{"compound": "fluorite-type SrF₂", "method": "GGA-PBEsol", "volume [Å³/atom]": 15.8, "experiment": "volume = 16.26 Å³/atom (diffraction)"}
{"compound": "CaO", "system": "biaxially strained by +2.4% in the (001) plane", "method": "GGA-PBEsol", "lowest optical phonon at the zone centre (negative if imaginary) [cm⁻¹]": 216.6}
{"compound": "Nowotny–Juza LiMgAs", "method": "GGA-PBEsol", "remark": "without LO-TO splitting", "highest zone-center phonon [cm-1]": 326}
{"compound": "B2 AuZn", "space_group": "Pm-3m", "system": "+0.5% uniaxial strain along [111]", "method": "r²SCAN", "resistivity times mean free path, ρλ (in the basal plane) [10⁻¹⁶ Ω m²]": 8.186, "resistivity times mean free path, ρλ (along c) [10⁻¹⁶ Ω m²]": 8.037}
{"compound": "MgO", "method": "LAK", "hole mass (harmonic mean over directions) [m_e]": 0.916}
{"compound": "ZnSe", "system": "+2% (001) biaxial strain, out-of-plane dimension fixed", "method": "PET-OMat-S+D3(BJ) (machine-learned potential)", "energy relative to the unstrained cell [meV/atom]": 7.402, "mean in-plane stress, positive in tension [GPa]": 2.485}
{"compound": "cadmium thiogallate (CdGa₂S₄)", "method": "GGA-PBEsol", "shear modulus (Hill average) [GPa]": 22.81, "Young's modulus (Hill average) [GPa]": 57.78, "elastic constant C11 [GPa]": 60.14, "elastic constant C12 [GPa]": 27.10, "elastic constant C13 [GPa]": 34.66, "elastic constant C33 [GPa]": 58.58}
{"compound": "ZrNb₂C₃", "space_group": "P-3m1", "method": "GGA-PBEsol", "density [g/cm³]": 7.514, "mean distance to the nearest neighbour [Å]": 2.248, "lattice constant a [Å]": 3.196, "lattice constant c [Å]": 7.821, "mean distance from the Zr site to its 6 nearest neighbours [Å]": 2.303}
{"compound": "hexagonal InGaO₃", "space_group": "P6₃/mmc", "system": "ε_[0001] = +1.6%, uniaxial", "method": "SCAN", "computed smallest direct gap [eV]": 2.258, "experiment": "unstrained InGaO3 (β-Ga2O3 type, C2/m): band gap = 3.3 eV (approximate)"}
{"compound": "fluorite-type PtGa₂", "system": "biaxially strained by -1% in the (110) plane", "method": "PET-MAD-S 1.6 (machine-learned potential)", "volume [Å³/atom]": 17.5, "experiment": "unstrained PtGa2 (Fm-3m): volume = 17.21 Å³/atom (diffraction)"}
{"compound": "ordered K₂Te₀.₂₅Se₀.₇₅", "space_group": "Pm-3m", "method": "PET-OMAD-S (machine-learned potential)", "bulk modulus [GPa]": 16}
{"compound": "alpha-Ca", "system": "at 6 GPa", "method": "WC", "mean Fermi velocity [10⁵ m/s]": 2.676}